DFT results

Formula; Space group; Case; Method; Remark; Result; experimental value
NdMnO3; Pm-3m; -; MACE-MPA-0 (machine-learned potential); "not the ground state; without LO-TO splitting"; highest optical phonon frequency at Γ 575 cm^-1; NdMnO3 (Pnma): highest zone-centre phonon 606.2 cm⁻¹ (polarized micro-Raman at room temperature)
AlCs₃O₃; P2₁/c, #14; +4.5% shear deformation between [100] and [010]; DFT (PBEsol); -; CBM effective mass 0.41 mₑ; -
ordered Hf₀.₅Zr₀.₅O₂; R-3m, #166; -; rSCAN; -; heat of formation -3.82 eV atom⁻¹; -
ordered W₀.₅Mo₀.₅O₃; Cmm2, #35; +3% [001] uniaxial strain; r2SCAN meta-GGA; doubtful; CBM effective mass 0.38 mₑ; -
ordered Cd₀.₅Zn₀.₅Te; R3m, #160; biaxially strained by -2.4% in the (0001) plane; PET-OMat-S (machine-learned potential); without LO-TO splitting; highest optical phonon frequency at Γ 169 cm^-1; -
HfTiS6; -; sheet, +2% biaxial strain in its plane; DFT (PBE); doubtful; ionization energy 5.82 eV; -
PbSe2O5; P21/c; -1.5% uniaxial strain along [010], other dimensions held; r2SCAN meta-GGA; -; "average nearest-neighbor distance 1.801 angstrom; d_min(Se–first shell) 1.670 angstrom; longest Se bond length in the first coordination shell 1.857 angstrom"; -
Zn₃Sb₂S₂Cl₈; C2/m, #12; -; PBE+D3(BJ); -; hole effective mass (harmonic mean over directions) 1.473 mₑ; -
V₂Se₈I; I422, #97; -; PET-OMat-S (machine-learned potential); -; incompressibility 13 GPa; -
Nb₃Ta₃C₂N₄; Cm, #8; under an applied pressure of 2.5 GPa; DFT (PBEsol); -; cell volume per atom 10.5 Å³ per atom; -
chalcopyrite cadmium tin arsenide; I-42d, #122; -; DFT (PBEsol); -; "mass per unit volume 5.638 g/cm3; average nearest-neighbor distance 2.629 angstrom; lattice parameter along the a axis 6.112 angstrom; length of lattice vector c 12.01 angstrom; mean distance d_avg of the 4 nearest atoms from the Sn site 2.626 angstrom"; density 5.72 g/cm³ (chalcopyrite), a = 6.093, c = 11.936 Å (chalcopyrite, 300 K)
Lu2TaNbO8; Immm; -; r2SCAN meta-GGA; -; "lattice parameter along the a axis 6.403 angstrom; cell length b 6.851 angstrom; length of lattice vector c 7.032 angstrom; mass per unit volume 8.095 g/cm3; average nearest-neighbor distance 2.014 angstrom; d_min(Ta–first shell) 1.951 angstrom"; -